DFT results

Formula & Space group & System & Method & Remark & Result & experiment \\
\hline
BeAs2 & C2/c, #15 & - & revPBE0 & - & calculated lowest direct bandgap 1.791 eV & - \\
BaNiCl6 & R-3m, #166 & under 1 GPa pressure & r²SCAN & doubtful: the gap is so narrow that the bands may be crossed or inverted & calculated lowest direct bandgap 0.135 eV & - \\
C4H6N2Te2Ge & Pmmn, #59 & under 2 GPa pressure & HSE06+D3(BJ) & - & calculated lowest direct bandgap 2.992 eV & - \\
WSnO4 & Pnna, #52 & shear strain of +3% between the [001] and [100] directions & HSEsol & - & calculated lowest direct bandgap 2.220 eV & unstrained WSnO4 (β, P213): optical gap = 2.91 eV (powder, microcubes) \\
Mg2PbCl6 & P-31m, #162 & (0001)-plane biaxial strain: -1.5% & r²SCAN & - & calculated lowest direct bandgap 4.751 eV & - \\
brannerite-type zinc metavanadate & - & +1% [001] uniaxial strain & vdW-DF-cx & - & calculated lowest direct bandgap 2.333 eV & unstrained ZnV2O6 (C2/m): smallest direct gap = 2.6 eV (powder, diffuse reflectance) \\
NaFeAlH6 & P312, #149 & (0001)-plane biaxial strain: -0.75% & HSE06 & - & calculated lowest direct bandgap 3.556 eV; E_strain 0.605 meV per atom; average in-plane stress (tensile positive) -1.314 GPa & - \\
SnGeO2 & Pc, #7 & (010)-plane biaxial strain: +1% & DD-RSH-CAM & - & calculated lowest direct bandgap 2.957 eV; median of the optical transition energies 5.937 eV & - \\
SiSe2 & P-3m1 & +2.25% biaxial strain in the (0001) plane & HSE06+D3 & - & calculated lowest direct bandgap 1.867 eV; mh* (harmonic average over directions) 0.387 m0; E_strain 13.10 meV per atom; average in-plane stress (tensile positive) 4.166 GPa & - \\
Al5As3Se3 & Pmm2, #25 & - & GGA-PBEsol & - & calculated lowest direct bandgap 1.127 eV & - \\
Sb2Sc2Se3Te3 & R3m, #160 & - & r2SCAN+D3(BJ) & - & calculated lowest direct bandgap 0.741 eV & - \\
cesium fluorosilicate (Cs2SiF6) & Fm-3m, #225 & (111)-plane biaxial strain: -1% & evGW0@PBEsol & - & calculated lowest direct bandgap 11.50 eV & - \\
MgPbZn2Te4 & Amm2, #38 & in the MgCdZn2Te4 lattice & LAK & - & calculated lowest direct bandgap 1.484 eV & - \\
C22H14N2 & P21/c, #14 & under 1 GPa pressure & BEEF-vdW & - & calculated lowest direct bandgap 2.197 eV & - \\
Cu3VSe4 & P-43m & started as Cmm2 & r²SCAN & - & calculated lowest direct bandgap 1.346 eV & - \\
Cd2TeSO8 & P-4m2, #115 & - & DD-PBE0 & - & calculated lowest direct bandgap 6.733 eV & - \\
CdI2-type SiS2 & P-3m1 & +4.5% shear strain between [0001] and [11-20] & GGA-PBEsol & - & calculated lowest direct bandgap 1.865 eV & - \\
Ca2TiGeO6 & I4/m, #87 & - & MS2 & - & calculated lowest direct bandgap 3.361 eV & - \\
InLiO2 & P63/mmc & - & SCAN & - & calculated lowest direct bandgap 2.322 eV & - \\
InGa3P3Sb & P3m1, #156 & - & HSE06 & - & calculated lowest direct bandgap 0.224 eV & - \\
MgHg4S3Te2 & R3m, #160 & - & r2SCAN0 & - & calculated lowest direct bandgap 0.486 eV & - \\
AgHg2AlSe2S2 & P1, #1 & - & B1WC & - & calculated lowest direct bandgap 1.243 eV & - \\
Ga2F3 & C2/m & at 8 GPa & PBEsol0 & - & calculated lowest direct bandgap 4.231 eV & - \\
Ge4Se3Te & R3m, #160 & - & r²SCAN & - & calculated lowest direct bandgap 1.106 eV & - \\